Calculated properties

r²SCAN gives InRh<sub>5</sub>Ba<sub>3</sub> (#164) a volume of 21 Å3/atom.
In experiments on VErO4 (I41/amd), the volume is 13.17 Å³/atom (diffraction). r²SCAN gives zircon VErO<sub>4</sub> a volume of 13 Å3/atom.
r2SCAN+U predicts that FeMgF<sub>6</sub> (#5) has a volume of 13 Å3/atom.
r²SCAN gives CeHgV2O8 (I-4m2) a volume of 14 Å3/atom.
GGA-PBE gives CoFe<sub>2</sub>MnB<sub>4</sub> (#6) a volume of 8 Å3/atom.
r²SCAN gives BaPd2Ge2 (I4/mmm) a volume of 22 Å3/atom.
r2SCAN+U predicts that Fe<sub>3</sub>Li<sub>5</sub>O<sub>8</sub> (#22) has a volume of 9 Å3/atom.
r2SCAN+rVV10 gives CaPdO2 (C2/m) a volume of 13 Å3/atom.
HSE predicts that FeFrF<sub>3</sub> (#15) has a volume of 20 Å3/atom.
r²SCAN predicts that OsBr<sub>2</sub>Cl<sub>2</sub> (#162) has a volume of 29 Å3/atom.
r²SCAN predicts that PdBaTe (#194) has a volume of 29 Å3/atom.
GGA-PBE gives CsLi4Cl5 (F-43m) a volume of 26 Å3/atom.
r2SCAN+U gives BaLaCoPtO6 (R-3) a volume of 13 Å3/atom.
r²SCAN predicts that Y2Fe5Ni3B2 (P6mm) has a volume of 13 Å3/atom.
r2SCAN+rVV10 gives TiFe2BeP (P4/nmm) (no spin) a volume of 11 Å3/atom.
r2SCAN+rVV10 predicts that Rb₄OIBr (I4mm) has a volume of 37 Å3/atom.
GGA-PBE predicts that EuPdAs (P63/mmc) has a volume of 22 Å3/atom.
r²SCAN gives WTiNa<sub>2</sub>O<sub>4</sub> (#51) a volume of 10 Å3/atom.
r²SCAN predicts that NaAu (Fd-3m) has a volume of 20 Å3/atom.
r2SCAN+U predicts that FeCsF<sub>5</sub> (#71) has a volume of 17 Å3/atom.
vdW-DF3-opt2 gives Cs2O (R-3m) a volume of 33 Å3/atom.
r2SCAN+U predicts that CoKCl<sub>3</sub> (#167) has a volume of 23 Å3/atom.
r²SCAN gives NiFe2O4 (Imma) a volume of 10 Å3/atom.
r2SCAN+U predicts that Fe<sub>3</sub>LiO<sub>5</sub> (#12) has a volume of 10 Å3/atom.